Calculated properties

HSE06 run on Zn5S4Te (R3m), at 4.5 GPa finished: calculated energy gap = 1.27 eV
r2SCAN+D3(BJ) run on α-PtO2 (No. 164) finished: calculated energy gap = 1.59 eV; vs experiment: PtO2 (P-3m1): band gap = 1.8 eV (nanostructure, quoted from Jin et al.)
HSE06 run on AlIn3P2AsSb (P1) finished: calculated energy gap = 1.20 eV
SCAN run on AgGa3As2Se2 (P-4m2), +1.2% biaxial strain in the (110) plane finished: calculated energy gap = 0.17 eV
AM05 run on CdZn2S2Se (C222), +0.5% biaxial strain in the (001) plane finished: calculated energy gap = 0.71 eV
DD-r2SCANH run on SrPbHf2O6 (strontium lead hafnium oxide) (No. 44) finished: calculated energy gap = 5.33 eV
HSE06 run on Zr2CuH2 (zirconium copper hydride) (No. 139) (remark: doubtful: it relaxed to a cell whose proportions differ from the given one's by over 8%) finished: calculated energy gap = 0.00 eV
r2SCAN run on ZnSnP2 (zinc tin phosphide) (No. 115) finished: calculated energy gap = 0.87 eV; vs experiment: ZnSnP2 (chalcopyrite, I-42d): band gap = 1.45 eV (300 K, direct, undoped)
N12-SX run on RbSnH2 (C2), on the lattice of RbGeH2 finished: calculated energy gap = 2.65 eV
SCAN run on In2GaAlP4 (indium gallium aluminum phosphide) (No. 160), lattice fixed to that of In2GaAlAs4 finished: calculated energy gap = 0.72 eV; vs experiment: unstrained Al0.25Ga0.25In0.5P (alloy, F-43m): band gap = 2.25 eV (disordered alloy, at direct-indirect crossover composition)
PBEsol run on brownmillerite Sr2In2O5 (Ima2), +2% uniaxial strain along [001], other dimensions held finished: calculated energy gap = 1.02 eV
HSE06 run on Lu4C2SbAs (P-6m2) finished: calculated energy gap = 0.00 eV
PBEsol+SOC run on BeHgCdSe3 (beryllium mercury cadmium selenide) (No. 44) finished: calculated energy gap = 0.29 eV
PBEsol run on Ba2Lu2O5 (barium lutetium oxide) (No. 123) finished: calculated energy gap = 2.00 eV
evGW0@r2SCAN run on rhombohedral BaTiO3, uniaxial strain ∥ [11-20]: +1.5%, transverse dimensions constant finished: calculated energy gap = 4.44 eV; vs experiment: unstrained BaTiO3 (perovskite, P4mm): band gap = 3.3 eV (approximate)
mTASK run on Cd2Mg5Se7 (cadmium magnesium selenide) (No. 160) finished: calculated energy gap = 3.61 eV
HISS run on intermetallic LaPd3Au2 (No. 191) finished: calculated energy gap = 0.00 eV
PBEsol run on Mo2CGe (No. 160) finished: calculated energy gap = 0.00 eV
r2SCAN run on Ba3SiSe2S2O (Cm) finished: calculated energy gap = 3.11 eV
HSE06+D3(BJ) run on TaSe2 (tantalum selenide) (No. 166), [1-100]–[11-20] shear strain: +1.12% finished: calculated energy gap = 0.00 eV; vs experiment: unstrained TaSe2 (P63/mmc): band gap = 0 eV (a metal, no gap)
HSE06 run on Zn2VN3 (zinc vanadium nitride) (No. 36) finished: calculated energy gap = 2.35 eV; vs experiment: Zn2VN3 (alloy, P63mc): band gap = 2.15 eV (film, optical transmittance edge)
r2SCANh+SOC run on GaAl3InBAs6 (No. 8) finished: calculated energy gap = 1.01 eV
HSE06 run on RbCdInBr6 (rubidium cadmium indium bromide) (No. 149) finished: calculated energy gap = 3.86 eV
DSH run on stibnite (Sb2S3) finished: calculated energy gap = 1.83 eV; vs experiment: band gap = 1.7 eV (orthorhombic stibnite, single crystal, optical absorption)